Relaxed structures from a DFT study of interstitial Pd in GeO2 (P42/mnm)

They can include metastable forms and reference structures, such as a clean host or a free molecule. Learned potentials proposed many of the starting structures, and made any amorphous part.

A periodic cell (Ge78O156Pd, charge +3, atomic moments summing to 1 μB), relaxed in r2SCAN:
235
Lattice="0 13.235 2.8701 -13.235 0 2.8701 8.8233 4.4117 11.4803" pbc="T T T"
O -5.265 0.869 1.43
Ge -2.252 2.263 1.438
O -0.899 5.301 1.444
O -0.902 0.87 1.454
O 1.369 1.373 2.809
O -7.375 1.44 2.868
O -3.072 1.367 2.867
O -5.723 3.101 2.868
O -1.35 3.078 2.863
Ge -4.4 4.437 2.874
Ge -0.034 4.457 2.891
O -7.452 5.773 2.868
O -3.075 5.767 2.872
O 1.337 5.773 2.875
O -5.748 7.468 2.868
O -1.371 7.461 2.873
Ge -0.047 8.773 2.872
O -3.101 10.134 2.872
O -1.449 11.795 2.872
O -9.659 0.866 4.221
O 0.832 12.375 4.222
Ge -2.209 2.217 4.307
Ge 2.196 2.211 4.312
Ge -6.552 2.271 4.333
Ge -11.056 2.436 4.346
O -7.944 3.57 4.305
O -3.546 3.563 4.309
O 0.852 3.557 4.292
O -12.408 3.655 4.31
O -9.676 5.27 4.31
O -5.258 5.268 4.319
O -0.872 5.277 4.325
Ge -11.029 6.617 4.305
Ge -6.58 6.604 4.314
Ge -2.221 6.609 4.316
Ge 2.209 6.607 4.313
O -7.924 7.934 4.296
O -3.55 7.952 4.309
O 0.856 7.962 4.311
O -9.651 9.579 4.3
O -5.257 9.652 4.32
O -0.877 9.664 4.308
Ge -6.572 10.971 4.302
Ge -2.268 10.962 4.336
O -3.56 12.367 4.311
O -7.493 1.364 5.711
O -1.342 3.063 5.741
O 3.067 3.06 5.736
Ge 0.003 4.404 5.748
O -7.45 5.761 5.749
O 1.344 5.751 5.742
O -10.157 7.457 5.742
O -1.359 7.461 5.748
O 3.068 7.461 5.748
Ge -8.761 8.74 5.742
Ge -0.033 8.785 5.749
O -11.912 10.114 5.74
O -7.476 10.155 5.743
O -10.038 11.611 5.739
O -5.775 11.892 5.74
O -1.333 11.875 5.713
Pd -11.029 13.235 5.741
Ge -4.403 13.245 5.741
Ge -8.454 13.29 5.738
Ge -0.002 13.255 5.748
O -10.141 3.091 5.764
O -5.739 3.077 5.77
Ge -8.784 4.445 5.751
Ge -4.385 4.415 5.755
O -3.062 5.756 5.756
O -5.74 7.459 5.755
Ge -4.399 8.779 5.754
O -3.079 10.152 5.771
O 1.312 10.151 5.76
O 0.872 12.396 7.149
Ge -6.624 2.2 7.181
O 0.86 3.549 7.179
O -7.953 3.556 7.18
O -3.538 3.551 7.189
O 5.279 3.553 7.185
O -9.669 5.274 7.181
O -5.252 5.261 7.191
O -0.858 5.261 7.186
O 3.55 5.261 7.179
Ge -6.584 6.594 7.197
Ge -2.197 6.601 7.193
Ge 2.201 6.607 7.178
O -7.926 7.932 7.192
O -3.539 7.946 7.193
O 0.85 7.953 7.179
O -9.655 9.58 7.18
O -5.254 9.652 7.178
O -0.867 9.674 7.176
O 3.547 9.681 7.151
Ge -11.004 10.801 7.213
Ge -6.569 10.974 7.181
Ge -2.195 11.034 7.182
Ge 2.207 11.035 7.174
O -7.925 12.368 7.192
O -3.548 12.38 7.166
O -5.268 14.102 7.176
O -0.852 14.106 7.162
O -10.198 11.87 8.545
O -5.748 3.059 8.618
O -1.341 3.059 8.62
O 3.06 3.062 8.615
Ge -8.818 4.409 8.617
Ge -4.402 4.398 8.621
Ge 0.001 4.403 8.614
Ge 4.404 4.41 8.613
O -7.46 5.748 8.627
O -3.061 5.746 8.631
O 1.339 5.749 8.619
O 5.753 5.765 8.619
O -5.741 7.466 8.63
O -1.342 7.464 8.625
O 3.059 7.472 8.608
Ge -8.792 8.775 8.629
Ge -4.388 8.809 8.62
Ge -0.001 8.823 8.611
Ge 4.388 8.837 8.601
O -7.482 10.166 8.601
O -3.06 10.175 8.613
O 1.341 10.182 8.596
O -5.753 11.881 8.602
O -1.34 11.897 8.601
O 3.06 11.899 8.59
Ge -8.826 13.225 8.614
Ge -4.406 13.236 8.608
Ge -0.002 13.243 8.606
Ge 4.402 13.248 8.601
O -3.062 14.585 8.606
O 1.34 14.586 8.601
Ge -2.208 6.611 10.047
Ge 2.194 6.612 10.038
Ge 6.568 6.671 10.04
O 0.865 7.972 10.045
O 5.253 7.994 10.042
O -5.278 9.687 10.026
O -0.852 9.693 10.041
O 3.538 9.701 10.028
Ge -6.624 11.035 10.034
Ge -2.203 11.039 10.043
Ge 2.196 11.045 10.028
O -7.981 12.378 10.029
O -3.551 12.385 10.042
O 0.857 12.385 10.034
O 5.251 12.385 10.03
O -9.703 14.087 10.015
O -5.279 14.094 10.036
O -0.86 14.097 10.041
O 3.537 14.095 10.032
Ge -2.204 15.436 10.045
Ge 2.203 15.445 10.046
O 0.852 3.54 10.059
O -3.532 3.559 10.076
O -0.873 5.25 10.071
O -5.254 5.268 10.063
O 3.546 5.266 10.055
Ge -6.611 6.612 10.057
O -7.957 7.959 10.065
O -3.548 7.964 10.069
O 3.078 7.495 11.449
Ge -4.409 4.421 11.478
Ge 0.001 4.391 11.472
Ge 4.402 4.402 11.48
O -3.038 5.776 11.546
O 1.332 5.772 11.508
O 5.774 5.754 11.481
O -5.753 7.48 11.491
O -1.313 7.495 11.461
O 7.474 7.491 11.478
Ge -4.444 8.871 11.461
Ge 0.032 8.862 11.471
Ge 4.399 8.867 11.466
O -7.495 10.181 11.461
O -3.069 10.185 11.472
O 1.358 10.185 11.472
O 5.741 10.187 11.466
O -5.775 11.899 11.465
O -1.345 11.895 11.478
O 3.062 11.89 11.465
O 7.45 11.886 11.472
Ge -4.417 13.238 11.474
Ge -0.004 13.242 11.472
Ge 4.384 13.232 11.466
O -7.487 14.587 11.475
O -3.067 14.586 11.485
O 1.341 14.584 11.479
O 5.738 14.569 11.451
O -5.31 5.278 12.9
Ge 2.267 6.686 12.885
Ge -2.232 6.845 12.879
O 0.876 7.983 12.913
O 5.256 7.995 12.9
O -3.581 8.066 12.911
O -5.31 9.714 12.898
O -0.857 9.684 12.91
O 3.551 9.694 12.912
Ge -2.211 11.039 12.908
Ge 2.222 11.037 12.904
Ge 6.581 11.042 12.907
Ge -6.652 11.053 12.894
O -3.566 12.373 12.91
O 0.872 12.369 12.896
O 5.258 12.379 12.901
O -5.282 14.091 12.912
O -0.852 14.089 12.928
O 3.545 14.084 12.912
O 7.944 14.076 12.915
Ge -6.611 15.448 12.911
Ge -2.196 15.435 12.908
Ge 2.208 15.429 12.914
Ge 6.552 15.375 12.888
O 5.267 16.779 12.915
O -0.832 5.272 12.999
Ge -4.475 8.906 14.347
Ge 0.047 8.874 14.349
O -3.078 10.189 14.348
O -1.337 11.873 14.345
Ge -4.451 13.202 14.34
Ge 0.035 13.189 14.329
Ge 4.4 13.21 14.346
O -3.094 14.556 14.327
O -3.198 6.036 14.353
O -1.323 7.533 14.351
O 1.349 14.568 14.357
O -5.742 16.282 14.382
O -1.369 16.273 14.411
O 3.07 16.279 14.354
Ge 8.454 17.592 14.353
Ge -2.179 15.211 15.745
O -3.559 12.377 15.781
O 0.901 16.776 15.767
O -3.576 16.78 15.871

A periodic cell (Ge32O64Pd, charge +1, atomic moments summing to 1 μB), relaxed in r2SCAN with forces of up to 0.27 eV/Å left:
97
Lattice="0 8.8233 -5.7402 8.8233 0 -5.7402 -8.8233 0 -5.7402" pbc="T T T"
Ge 0 8.817 -17.209
O 0.851 7.974 -15.775
O -1.371 7.526 -14.376
O 3.065 7.51 -14.352
O 0.881 3.556 -12.92
O -0.56 5.487 -12.938
Ge 2.222 6.653 -12.923
Ge -2.265 6.834 -12.948
O 0.85 7.976 -12.911
O 5.266 7.995 -12.913
O -3.58 8.081 -12.928
Pd -2.272 4.564 -12.151
O 1.329 1.358 -11.476
O -1.208 2.878 -11.484
O 3.042 3.091 -11.471
Ge 4.401 4.426 -11.477
Ge 0.189 4.465 -11.46
O 1.441 5.787 -11.453
O 5.744 5.773 -11.48
O -5.766 7.503 -11.473
O -1.371 7.518 -11.474
O 3.066 7.511 -11.48
O 7.465 7.484 -11.473
O -3.374 6.098 -11.373
O -0.864 5.296 -10.076
Ge 6.594 6.626 -10.053
O 0.856 7.971 -10.054
O -0.867 0.847 -10.034
Ge -2.207 2.184 -10.029
Ge 2.188 2.211 -10.044
O -3.581 3.56 -10.049
O 0.863 3.572 -10.018
O 5.259 3.57 -10.039
O -5.34 5.261 -9.996
O 3.553 5.298 -10.041
Ge -6.627 6.654 -10.043
Ge -2.241 6.699 -10.011
Ge 2.235 6.661 -10.023
O 5.248 7.99 -10.039
O -3.557 8.062 -10.014
Ge 0 0.019 -8.603
Ge 4.381 0.032 -8.597
Ge -4.445 0.057 -8.624
O -3.086 1.38 -8.607
O 1.323 1.356 -8.61
O -5.772 3.067 -8.607
O -1.364 3.087 -8.615
O 3.004 3.09 -8.62
O 7.455 3.091 -8.567
Ge -8.78 4.439 -8.622
Ge -4.42 4.42 -8.59
Ge -0.024 4.443 -8.602
Ge 4.36 4.413 -8.627
O -7.434 5.776 -8.621
O -3.078 5.78 -8.605
O 1.341 5.784 -8.611
O 5.723 5.798 -8.608
O -1.345 7.484 -8.602
O 3.064 7.505 -8.59
Ge 0.012 8.809 -8.62
O -5.292 0.89 -7.166
O -0.881 0.869 -7.174
O 3.538 0.892 -7.169
Ge 6.625 2.048 -7.201
Ge -6.616 2.209 -7.167
Ge -2.216 2.229 -7.168
Ge 2.166 2.216 -7.183
O 5.049 3.355 -7.222
O -3.563 3.567 -7.167
O 0.831 3.571 -7.174
O -5.268 5.293 -7.169
O -0.874 5.296 -7.171
O 3.52 5.272 -7.173
Ge -2.224 6.636 -7.166
Ge 2.187 6.64 -7.166
O 0.857 7.968 -7.168
Ge -0.004 0.028 -5.74
Ge 4.393 0.011 -5.738
Ge -4.439 0.051 -5.719
O 5.749 1.338 -5.727
O -3.077 1.382 -5.734
O 1.323 1.356 -5.74
O -1.354 3.089 -5.737
O 2.974 3.068 -5.721
Ge -0.017 4.437 -5.739
Ge 4.215 4.402 -5.69
O 1.344 5.769 -5.732
O -5.297 0.894 -4.293
O -0.858 0.879 -4.297
O 3.528 0.886 -4.313
Ge -2.206 2.235 -4.308
Ge 2.163 2.201 -4.285
O 0.832 3.554 -4.302
O -0.868 5.287 -4.292
O -3.06 1.332 -2.899
O 1.329 1.348 -2.856
O -0.859 0.798 -1.449

A periodic cell (Ge32O64Pd, charge +4), relaxed in HSE06 with forces of up to 0.34 eV/Å left:
97
Lattice="0 8.8233 -5.7402 8.8233 0 -5.7402 -8.8233 0 -5.7402" pbc="T T T"
O 0.912 8.048 -15.936
O -1.296 7.459 -14.382
O 1.303 5.78 -14.339
Ge 4.407 8.776 -14.314
O 0.826 3.656 -12.918
O -0.878 5.275 -12.918
Ge -2.153 6.601 -12.911
Ge 2.199 6.631 -12.903
O -3.495 7.978 -12.941
O 0.874 8.005 -12.93
O 5.263 7.951 -12.91
O 1.208 1.609 -11.474
O -1.355 3.046 -11.474
O 3.061 3.113 -11.474
Ge -4.359 4.361 -11.474
Ge -0.057 4.465 -11.474
Ge 4.417 4.455 -11.474
O -3.062 5.78 -11.474
O 1.319 5.8 -11.474
O 5.735 5.759 -11.474
O -5.626 7.22 -11.474
O 7.395 7.395 -11.474
O -1.349 7.5 -11.474
O 3.06 7.468 -11.474
Ge 4.393 8.806 -11.474
Ge 8.416 8.801 -11.474
O 5.284 3.573 -10.052
O -0.921 0.848 -10.007
Ge -2.263 2.225 -10.037
Ge 2.151 2.448 -9.999
O -3.538 3.552 -10.03
O 0.825 3.656 -10.03
O -5.242 5.17 -10.03
O -0.878 5.275 -10.03
O 3.542 5.264 -10.022
Ge -6.568 6.377 -9.999
Ge -2.153 6.601 -10.037
Ge 2.199 6.631 -10.045
Ge 6.574 6.568 -10.014
O -3.495 7.978 -10.007
O 0.874 8.005 -10.018
O 5.264 7.951 -10.037
O 1.359 1.385 -8.658
O -5.775 7.441 -8.658
Ge 0.001 0.05 -8.575
O -3.12 1.367 -8.566
O 5.704 1.367 -8.641
O -5.719 3.046 -8.609
O 3.104 3.047 -8.6
O -1.35 3.056 -8.627
O 7.473 3.056 -8.581
Ge -4.37 4.399 -8.579
Ge -0.046 4.427 -8.579
Ge 4.454 4.399 -8.629
Ge 8.777 4.427 -8.629
O -3.066 5.77 -8.627
O 1.303 5.779 -8.609
O 5.757 5.77 -8.581
O -1.296 7.459 -8.566
Ge 4.407 8.777 -8.633
O 3.048 7.441 -8.55
O 3.533 0.822 -7.19
O -0.856 0.875 -7.171
Ge 2.209 2.195 -7.163
Ge 6.561 2.225 -7.171
Ge -2.167 2.259 -7.194
Ge -6.672 2.448 -7.209
O -3.539 3.573 -7.155
O 0.866 3.562 -7.186
O 5.285 3.551 -7.177
O 3.582 5.171 -7.178
O -5.282 5.264 -7.186
O -0.877 5.254 -7.155
Ge 2.256 6.378 -7.209
Ge -2.249 6.568 -7.194
O -5.327 0.778 -7.013
O 0.911 8.047 -7.012
Pd -6.623 0.006 -5.736
Ge -4.008 0.025 -5.734
Ge 0.014 0.02 -5.734
O 5.756 1.326 -5.734
O -2.987 1.432 -5.734
O 1.347 1.357 -5.734
O 3.088 3.026 -5.734
O -1.327 3.067 -5.734
Ge -0.009 4.371 -5.734
O 1.347 5.714 -5.734
O -5.327 0.777 -4.456
O 3.533 0.822 -4.278
O -0.856 0.875 -4.297
Ge 2.209 2.195 -4.306
Ge -2.167 2.258 -4.274
O 0.866 3.562 -4.282
O -0.876 5.253 -4.313
Ge 0.001 0.05 -2.893
O 1.359 1.385 -2.811
O -0.921 0.848 -1.461

A periodic cell (Ge32O64Pd, charge +3, net moment 1 μB), relaxed in HSE06 with forces of up to 0.24 eV/Å left:
97
Lattice="0 8.8233 -5.7402 8.8233 0 -5.7402 -8.8233 0 -5.7402" pbc="T T T"
O 0.833 7.985 -15.869
O -1.33 7.46 -14.367
O 1.315 5.763 -14.332
Ge 4.401 8.808 -14.334
O 0.836 3.647 -12.917
O -0.874 5.279 -12.914
Ge -2.168 6.606 -12.906
Ge 2.206 6.632 -12.904
O -3.507 7.977 -12.924
O 0.87 7.991 -12.925
O 5.249 7.955 -12.92
O 1.231 1.622 -11.474
O -1.354 3.055 -11.474
O 3.075 3.118 -11.474
Ge -4.372 4.365 -11.474
Ge 4.422 4.446 -11.474
Ge -0.044 4.462 -11.474
O -3.062 5.771 -11.474
O 1.332 5.793 -11.474
O 5.731 5.754 -11.474
O -5.649 7.205 -11.474
O 7.364 7.401 -11.474
O -1.349 7.495 -11.474
O 3.061 7.474 -11.474
Ge 4.395 8.813 -11.474
Ge 8.45 8.763 -11.475
O -0.909 0.849 -10.024
Ge -2.248 2.22 -10.042
Ge 2.171 2.425 -10.002
O -3.542 3.547 -10.035
O 0.836 3.647 -10.031
O 5.287 3.566 -10.046
O -5.252 5.179 -10.031
O -0.875 5.279 -10.035
O 3.551 5.268 -10.024
Ge -6.587 6.401 -10.001
Ge -2.168 6.606 -10.042
Ge 2.206 6.632 -10.044
Ge 6.561 6.573 -10.008
O -3.507 7.977 -10.024
O 0.87 7.99 -10.023
O 5.249 7.955 -10.028
O 1.366 1.377 -8.656
O -5.782 7.45 -8.656
Ge 0.007 0.019 -8.595
O -3.085 1.366 -8.581
O 5.738 1.366 -8.626
O -5.731 3.062 -8.616
O -1.342 3.063 -8.631
O 3.092 3.063 -8.592
O 7.482 3.064 -8.578
Ge -4.376 4.398 -8.586
Ge -0.04 4.428 -8.586
Ge 4.447 4.398 -8.622
Ge 8.783 4.429 -8.622
O -3.074 5.762 -8.631
O 1.315 5.763 -8.617
O 5.749 5.763 -8.577
O 3.042 7.45 -8.551
O -1.331 7.46 -8.582
Ge 4.401 8.808 -8.614
O 3.537 0.836 -7.185
O -0.841 0.872 -7.18
Ge 2.201 2.195 -7.164
Ge 6.575 2.22 -7.166
Ge -2.154 2.254 -7.199
Ge -6.653 2.424 -7.206
O 5.282 3.547 -7.173
O -3.536 3.566 -7.162
O 0.856 3.559 -7.184
O 3.572 5.179 -7.177
O -5.273 5.267 -7.184
O -0.88 5.26 -7.162
Ge 2.236 6.401 -7.207
Ge -2.262 6.573 -7.2
O -5.248 0.841 -7.08
O 0.831 7.984 -7.08
Pd -6.621 0.006 -5.734
Ge 0.012 0.013 -5.734
Ge -4.042 0.065 -5.733
O 5.756 1.331 -5.734
O -2.956 1.425 -5.734
O 1.346 1.352 -5.734
O 3.075 3.033 -5.734
O -1.324 3.073 -5.734
Ge -0.014 4.38 -5.734
O 1.333 5.709 -5.734
O -5.246 0.842 -4.387
O 3.537 0.836 -4.283
O -0.842 0.872 -4.288
Ge 2.201 2.194 -4.304
Ge -2.154 2.254 -4.268
O 0.857 3.559 -4.283
O -0.88 5.26 -4.306
Ge 0.007 0.019 -2.874
O 1.366 1.377 -2.812
O -0.909 0.849 -1.444

A periodic cell (Ge32O64Pd, charge +2), relaxed in HSE06 with forces of up to 0.16 eV/Å left:
97
Lattice="0 8.8233 -5.7402 8.8233 0 -5.7402 -8.8233 0 -5.7402" pbc="T T T"
O 0.864 7.963 -15.87
O -1.323 7.481 -14.37
O 1.345 5.774 -14.342
Ge -4.412 8.822 -14.343
O 0.861 3.656 -12.93
O -0.852 5.297 -12.915
Ge -2.163 6.629 -12.912
Ge 2.235 6.646 -12.918
O -3.514 8.007 -12.905
O 0.881 7.994 -12.936
O 5.26 7.967 -12.921
O 1.256 1.642 -11.481
O -1.328 3.069 -11.478
O 3.099 3.137 -11.482
Ge -4.373 4.384 -11.483
Ge -0.006 4.464 -11.478
Ge 4.444 4.451 -11.479
O -3.05 5.779 -11.484
O 1.365 5.796 -11.489
O -5.634 7.206 -11.481
O 7.372 7.428 -11.482
O -1.342 7.508 -11.485
O 3.079 7.489 -11.481
Ge 8.533 8.74 -11.518
O -0.865 0.841 -10.057
Ge -2.216 2.219 -10.05
Ge -2.176 6.612 -10.056
Ge 2.226 6.636 -10.056
O 0.874 7.981 -10.053
Ge 2.237 2.389 -10.007
O -3.527 3.551 -10.046
O 0.868 3.636 -10.038
O 5.303 3.575 -10.04
O -5.24 5.193 -10.032
O -0.852 5.288 -10.047
O 3.583 5.289 -10.034
Ge -6.568 6.44 -10.015
Ge 6.581 6.594 -10.018
O -3.515 7.984 -10.033
O 5.259 7.965 -10.026
O 1.397 1.374 -8.657
O -5.761 7.477 -8.656
Ge 0.032 0.026 -8.618
Ge 4.432 0.032 -8.591
O -3.056 1.368 -8.592
O -5.724 3.075 -8.62
O -1.323 3.068 -8.64
O 3.085 3.107 -8.58
O 7.506 3.093 -8.585
Ge -4.363 4.399 -8.596
Ge -0.008 4.429 -8.606
Ge 4.452 4.419 -8.615
Ge 8.807 4.449 -8.626
O 1.359 5.741 -8.642
O -3.062 5.756 -8.637
O 5.767 5.78 -8.582
O -1.374 7.479 -8.622
O 3.047 7.473 -8.565
Ge 0.012 8.817 -8.63
O -0.815 0.884 -7.196
O 3.57 0.868 -7.169
Ge 2.218 2.212 -7.166
Ge 6.62 2.237 -7.165
Ge -2.137 2.255 -7.204
Ge -6.635 2.409 -7.208
O -3.519 3.567 -7.169
O 0.862 3.559 -7.187
O 5.297 3.56 -7.174
O 3.577 5.213 -7.183
O -5.247 5.279 -7.19
O -0.859 5.273 -7.182
Ge 2.207 6.46 -7.213
Ge -2.243 6.586 -7.213
O 0.72 7.856 -7.203
O -5.244 0.885 -7.091
Pd -6.601 0.011 -5.74
Ge 0.027 0.019 -5.75
Ge 4.417 0.006 -5.732
Ge -4.089 0.109 -5.704
O 5.787 1.34 -5.736
O -2.927 1.42 -5.739
O 1.367 1.359 -5.74
O -1.312 3.089 -5.739
O 3.079 3.051 -5.733
Ge 0 4.397 -5.743
O 1.345 5.711 -5.739
O -3.067 5.76 -5.742
O -0.815 0.881 -4.301
O 3.563 0.855 -4.285
O -5.098 0.992 -4.278
Ge 2.209 2.202 -4.303
Ge -2.136 2.263 -4.269
O 0.868 3.569 -4.291
O -0.86 5.282 -4.313
O -3.005 1.369 -2.859
O 1.382 1.371 -2.824
O -0.864 0.864 -1.449

A periodic cell (Ge32O64Pd, charge +1, net moment 1 μB), relaxed in HSE06 with forces of up to 0.15 eV/Å left:
97
Lattice="0 8.8233 -5.7402 8.8233 0 -5.7402 -8.8233 0 -5.7402" pbc="T T T"
O 0.725 7.766 -15.693
O -1.394 7.472 -14.337
Ge 0.001 8.8 -14.34
O 0.859 3.666 -12.941
O -0.876 5.288 -12.912
Ge -2.203 6.613 -12.901
Ge 2.225 6.624 -12.907
O -3.543 7.978 -12.911
O 0.863 7.968 -12.91
O 5.251 7.957 -12.919
O 1.163 1.822 -11.487
O -1.344 3.065 -11.477
O 3.115 3.128 -11.475
Ge -0.016 4.453 -11.48
O 5.75 5.748 -11.475
O -3.072 5.762 -11.477
O 1.356 5.783 -11.477
O -5.664 7.262 -11.458
O 7.369 7.418 -11.483
O -1.36 7.49 -11.481
O 3.069 7.476 -11.475
Ge 8.557 8.71 -11.517
Ge 0.008 8.82 -11.483
Ge 4.404 8.822 -11.474
O -0.869 0.816 -10.053
Ge -2.2 6.61 -10.052
O 0.862 7.965 -10.055
Ge -2.212 2.206 -10.048
Ge 2.191 2.406 -10.02
O -3.545 3.537 -10.045
O 5.293 3.559 -10.032
O 0.858 3.678 -10.01
O -5.258 5.195 -10.026
O -0.874 5.287 -10.044
O 3.573 5.274 -10.033
Ge -6.604 6.458 -10
Ge 2.218 6.62 -10.043
Ge 6.568 6.588 -10.008
O -3.53 7.967 -10.042
O 5.247 7.962 -10.031
O 1.373 1.364 -8.654
Ge -4.429 0.008 -8.601
Ge 4.423 0.009 -8.603
O -3.05 1.352 -8.604
O -5.746 3.067 -8.615
O -1.331 3.06 -8.63
O 3.069 3.09 -8.585
O 7.491 3.069 -8.588
Ge -4.385 4.388 -8.597
Ge -0.021 4.445 -8.594
Ge 4.431 4.408 -8.607
Ge 8.799 4.436 -8.615
O -7.453 5.719 -8.574
O -3.075 5.743 -8.629
O 1.363 5.738 -8.622
O 5.746 5.753 -8.584
O -5.767 7.465 -8.635
O -1.388 7.467 -8.617
O 3.052 7.469 -8.582
Ge 0.011 8.801 -8.629
O -0.829 0.864 -7.188
O 3.559 0.856 -7.174
Ge -2.161 2.228 -7.196
Ge 2.196 2.194 -7.171
Ge 6.614 2.219 -7.167
Ge -6.636 2.361 -7.191
O 5.275 3.544 -7.169
O -3.527 3.554 -7.172
O 0.844 3.551 -7.18
O 3.561 5.222 -7.175
O -5.244 5.271 -7.178
O -0.874 5.267 -7.169
Ge 2.203 6.52 -7.194
Ge -2.257 6.58 -7.208
O 0.743 7.823 -7.249
O -5.239 0.882 -7.132
Ge -4.198 0.066 -5.733
O 1.351 1.346 -5.738
O 5.779 1.331 -5.738
O -2.963 1.374 -5.745
O 3.057 3.043 -5.737
O -1.332 3.071 -5.736
Ge -4.382 4.432 -5.733
Ge -0.006 4.39 -5.736
Ge 4.423 4.38 -5.738
O 1.342 5.708 -5.735
Pd -6.818 0.081 -5.514
O -0.832 0.861 -4.3
O 3.553 0.856 -4.297
O -5.107 0.955 -4.298
Ge -2.167 2.229 -4.279
Ge 2.194 2.196 -4.301
O 0.85 3.555 -4.294
O -0.871 5.27 -4.302
O -3.023 1.351 -2.857
O 1.361 1.362 -2.834
O -0.875 0.832 -1.448

A periodic cell (Ge32O64Pd), relaxed in HSE06 with forces of up to 0.22 eV/Å left:
97
Lattice="0 8.8233 -5.7402 8.8233 0 -5.7402 -8.8233 0 -5.7402" pbc="T T T"
O 0.694 7.677 -15.607
O -1.42 7.482 -14.325
Ge -0.011 8.785 -14.322
O 0.88 3.704 -12.973
O -0.882 5.294 -12.931
Ge -2.218 6.608 -12.907
Ge 2.223 6.614 -12.909
O 0.855 7.945 -12.889
O 5.28 7.947 -12.903
O -3.552 7.961 -12.917
O 0.986 1.767 -11.797
O -1.354 3.07 -11.492
O 3.068 3.111 -11.482
Ge -0.018 4.443 -11.521
O -3.062 5.74 -11.486
O 1.358 5.77 -11.471
O -5.709 7.368 -11.475
O 7.434 7.448 -11.482
O -1.351 7.46 -11.482
O 3.074 7.467 -11.475
Ge 0 8.805 -11.478
Ge 8.671 8.79 -11.534
O -0.865 5.266 -10.054
O 0.859 7.956 -10.053
O -0.871 0.824 -10.037
Ge -2.204 2.2 -10.047
Ge 2.141 2.442 -10.015
O -3.546 3.542 -10.049
O 5.277 3.549 -10.039
O 0.822 3.638 -10.035
O -5.251 5.226 -10.04
O 3.56 5.258 -10.04
Ge -6.615 6.509 -10.01
Ge -2.187 6.59 -10.05
Ge 2.213 6.619 -10.043
Ge 6.598 6.611 -10.025
O -3.496 7.903 -10.045
O 5.256 7.968 -10.039
Ge -4.423 0.013 -8.605
O -3.05 1.351 -8.608
O -5.747 3.066 -8.631
O -1.337 3.062 -8.618
O 3.054 3.079 -8.594
Ge -4.388 4.396 -8.604
Ge -0.023 4.446 -8.589
Ge 4.428 4.415 -8.608
Ge 8.813 4.439 -8.628
O -7.412 5.697 -8.577
O -3.051 5.73 -8.61
O 1.357 5.751 -8.612
O 5.747 5.751 -8.607
O -1.347 7.436 -8.616
O -5.747 7.464 -8.618
O 3.063 7.466 -8.605
Ge -4.342 8.79 -8.594
Ge 0.01 8.809 -8.63
O 1.299 1.389 -8.53
O -0.859 0.835 -7.167
O 3.58 0.845 -7.175
O -5.24 0.87 -7.164
Ge -2.175 2.207 -7.185
Ge 2.197 2.177 -7.156
Ge 6.624 2.208 -7.18
Ge -6.625 2.283 -7.226
O -3.542 3.542 -7.171
O 5.266 3.541 -7.181
O 0.851 3.571 -7.175
O 3.559 5.244 -7.179
O -5.235 5.27 -7.174
O -0.865 5.27 -7.163
Ge -2.218 6.593 -7.188
Ge 2.206 6.594 -7.178
O 0.82 7.917 -7.223
O -2.987 1.347 -5.754
Ge -4.27 0.007 -5.736
Ge 4.41 0.004 -5.734
O 1.348 1.339 -5.73
O 5.775 1.343 -5.738
O 3.06 3.046 -5.745
O -1.338 3.067 -5.739
Ge -4.39 4.418 -5.738
Ge 0.005 4.4 -5.739
Ge 4.421 4.392 -5.747
O 1.353 5.734 -5.742
O -3.058 5.752 -5.731
Pd -6.852 0.372 -5.046
O -0.847 0.843 -4.31
O -4.973 0.897 -4.261
O 3.56 0.858 -4.306
Ge -2.183 2.21 -4.294
Ge 2.195 2.198 -4.316
O 0.858 3.565 -4.313
O -0.861 5.274 -4.307
O -3.01 1.347 -2.856
O 1.351 1.361 -2.906
O -1.331 3.068 -2.866
O -0.949 0.777 -1.486
